With MACE-MPA-0 (machine-learned potential), we obtain for Hf3Ta3C4 (space group P3m1) a formation energy per atom of -0.60 eV atom⁻¹.

Calculations on CsRbIn₂BrCl₅ (space group Imm2) with PBEsol yield a formation energy per atom of -1.45 eV atom⁻¹.

Calculations on CrMoN₂ (space group P-3m1) (P-3m1 site ordering, fraction of unlike pairs = 62%) with r2SCAN (remark: doubtful: it includes the strain energy of another functional's geometry) yield a formation energy per atom of -0.49 eV atom⁻¹.

With SCAN, we obtain for HfZrWN₃ (space group P3m1) (remark: doubtful: it includes the strain energy of another functional's geometry) a formation energy per atom of -1.23 eV atom⁻¹.

Calculations on Sr₂HfTaO₆ (space group C2/m) with MACE-MPA-0 (machine-learned potential) yield a formation energy per atom of -3.27 eV atom⁻¹.

With r2SCAN, we obtain for Ti₆CN₅ (space group C2/m) (remark: doubtful: it includes the strain energy of another functional's geometry) a formation energy per atom of -1.82 eV atom⁻¹.

With PBE+D3(BJ), we obtain for NbMo2WS8 (space group P-6m2) a formation energy per atom of -1.02 eV atom⁻¹.

With r2SCAN, we obtain for rock-salt ZrC (space group Fm-3m) a formation energy per atom of -1.07 eV atom⁻¹. When ZrC (Fm-3m) is measured, the formation enthalpy is -202 kJ/mol (cubic, 298 K).

Calculations on SrFeCO₂ (space group P4/mmm) with rev-vdW-DF2 yield a formation energy per atom of -0.98 eV atom⁻¹.

With PET-MAD-S 1.6 (machine-learned potential), we obtain for ZrTiTaN₃ (space group P-3m1) (P-3m1 site ordering, fraction of unlike pairs = 0%) a formation energy per atom of -1.64 eV atom⁻¹.

With PBE, we obtain for CdSn₂Se₂Te (space group Imm2) (remark: doubtful: it includes the strain energy of another functional's geometry) a formation energy per atom of -0.40 eV atom⁻¹.

With PBE, we obtain for Sc₂InGaO₆ (space group P-3m1) a formation energy per atom of -2.46 eV atom⁻¹.

Calculations on KRuMnAs₂ (space group I-4m2) with PBEsol yield a formation energy per atom of -0.35 eV atom⁻¹.

Calculations on LiCuO (space group Cmcm) with SevenNet-0 (machine-learned potential) yield a formation energy per atom of -1.12 eV atom⁻¹. Experiment gives LiCuO (I4/mmm) a formation enthalpy of -391.9 kJ/mol, or -1.354 eV/atom (powder, 298 K, oxide melt drop solution calorimetry).

With PBE, we obtain for ScPb₂NbO₆ (space group Pmm2) a formation energy per atom of -2.26 eV atom⁻¹.

Calculations on MnFePt2 (space group I-4m2) with PET-OMat-S (machine-learned potential) (remark: not the ground state) yield a formation energy per atom of -0.24 eV atom⁻¹.

With PBE, we obtain for GeSi₃ (space group P-4m2) a formation energy per atom of 0.02 eV atom⁻¹.

With r2SCAN+rVV10, we obtain for B₂NSb (space group P-6m2) a formation energy per atom of 1.60 eV atom⁻¹.

With LDA, we obtain for SnSi4C3Ge2 (space group R3m) (remark: doubtful: it includes the strain energy of another functional's geometry) a formation energy per atom of 0.10 eV atom⁻¹.

Calculations on Sn2GeSiO8 (space group Cmm2) with MACE-MPA-0 (machine-learned potential) yield a formation energy per atom of -1.98 eV atom⁻¹.

With PBE, we obtain for AuCuIn₂ (space group P-3m1) a formation energy per atom of -0.12 eV atom⁻¹.

With rSCAN, we obtain for TiSiC₂ (space group R3m) (remark: doubtful: it includes the strain energy of another functional's geometry) a formation energy per atom of -0.21 eV atom⁻¹.

Calculations on ScLuBiAlO6 (space group R3) with r2SCAN yield a formation energy per atom of -2.94 eV atom⁻¹.

Calculations on In₃GaNAs₃ (space group R3m) with PET-OMat-S (machine-learned potential) yield a formation energy per atom of 0.07 eV atom⁻¹.